Simulation summary

Ag3Sb (Pmmn), (100) surface, 12.0 Å film by PW91 => density of states within about 0.2 eV of the Fermi energy 0.274 states/eV per atom
(11-20)-oriented rhombohedral Si₃Sn surface (R3m, rhombohedral), H-terminated 6.0 Å slab by PBE => ionisation energy 4.8 eV
WMo2S6 (Cm), sheet, 2 layers by PBE (remark: doubtful) => ionisation energy 5.4 eV
orthorhombic IrSiTa (Pnma, orthorhombic), substitutional palladium impurity at the iridium site (Pd_Ir), on 1 of 8 sublattice sites by optB88-vdW => density of states within about 0.4 eV of the Fermi energy 0.330 states/eV per atom
PtAu3Bi2Sn2 (P3m1) by PET-MAD-S 1.6 (machine-learned potential) => G_Hill 15.49 GPa, VRH Young's modulus 43.70 GPa, highest phonon frequency at q = 0 for the cell used in the calculation 151.6 1/cm
(11-20)-oriented GeO₃Zn ilmenite surface, 10.0 Å thin film by PBEsol (remark: doubtful: the cells may differ in a second way, such as a distortion that only some of them made, so their differences needn't come from the stated change) => ionisation energy 7.3 eV
rhombohedral BrNa₄P (R-3m, rhombohedral) by PBE0 => calculated energy of the lowest unoccupied state relative to the highest occupied state 1.104 eV
Se₈SnTi₂Zr, two-dimensional (2D) nanosheet by PBE => average distance from each atom to its closest neighbor 2.611 Å, separation of the outermost nuclei along the surface normal 3.179 Å, a 7.383 Å, lattice parameter b 12.94 Å, average distance from Zr to its 6 nearest neighbors 2.692 Å, average distance from Sn to its 6 nearest neighbors 2.730 Å
orthorhombic C₂Si₂SnTa (Imm2, orthorhombic) by PBE+rVV10L => density of states within about 0.4 eV of the Fermi energy 0.356 states/eV per atom
rock-salt NSc, substitutional titanium impurity at the scandium site (Ti_Sc), Ti doping level: 3.7% by PBE => a 4.505 Å, mean dopant-site bond length (CN = 6) 2.170 Å, per-atom volume change ΔV/V_0 -0.868 %
rhombohedral LiNaO₆Ta₂ (R3, rhombohedral) by PBEsol => total (electronic + ionic) dielectric constant 49
orthorhombic Ba₂O₉SrTi₃ (Amm2, orthorhombic), neutral vacancy on the titanium sublattice (V_Ti) (site 1 of 3), 30-atom host supercell by r²SCAN => calculated widest band gap in the vicinity of the Fermi level 2.562 eV, calculated energy of the lowest unoccupied state relative to the highest occupied state 0.000 eV
tetragonal AgO₃Sb (P4/mbm, tetragonal) by MACE-MPA-0 (machine-learned potential) => V/N 13 Å3/atom; vs experiment: AgO3Sb (Fd-3m): volume 13.44 Å³/atom (298 K, diffraction)
(0001)-oriented trigonal Te surface (P3₁21, trigonal), 6.0 Å thin film by PBE => calculated band-gap energy 0.4 eV; vs experiment: bulk Te (P3121): band gap 0.33 eV
Au3In (Pmmn), (100) surface, 9.4 Å film by PBE => density of states within about 0.2 eV of the Fermi energy 0.400 states/eV per atom
trigonal Co₅Ir₅Ru₂ (P3m1, trigonal), substitutional platinum impurity at the iridium site (Pt_Ir) (site 1 of 5), Pt doping level: 6.67% by PBEsol => density of states within about 0.4 eV of the Fermi energy 1.159 states/eV per atom, DOS spin polarization near E_F -3.98 %, net μ_spin per cell 22.72 μ_B, highest spin magnetic moment among all atomic sites 1.745 μ_B
(11-20)-oriented trigonal CdSeTeZn surface (P3m1, trigonal), 6.5 Å thin film by PBE+D3(BJ) (remark: doubtful: it includes the strain energy of another functional's geometry) => γ_surf 0.3 J/m2
(1 0 0)-oriented tetragonal Cu₂LaSn₂ surface (P4/nmm, tetragonal), 6.8 Å thin film by r²SCAN => workfunction 4.0 eV
Al3Ag (Pm-3m), (111) surface, 7.0 Å film by EAM (force field) => γ_surf 1.0 J/m2
(1 1 0)-oriented chalcopyrite CuInSe₂ surface, 8.3 Å thin film by PBE+D3 => ionisation energy 5.0 eV; vs experiment: CuInSe2 (I-42d): ionisation energy 5.65 eV (single crystal, (011) face, photoelectron spectroscopy)
zinc-blende GaP (F-43m), (110) surface, 3.9 Å film by HSE06@PBE => ionisation energy 6.0 eV; vs experiment: ionisation energy 6.01 eV ((110) face)
spinel Al₂CdSe₄ by PBEsol => a 10.82 Å; vs experiment: a = 10.77 Å (spinel, phase made at 4.5 GPa and 400 C)
(1 1 0)-oriented fluorite-type Ga₂Pt surface, 6.3 Å thin film by PET-MAD-S 1.6 (machine-learned potential) => γ_surf 1.1 J/m2
(1 0 0)-oriented tetragonal Al₄CuZn surface (I422, tetragonal), 9.3 Å thin film by PBE => calculated band-gap energy 0.0 eV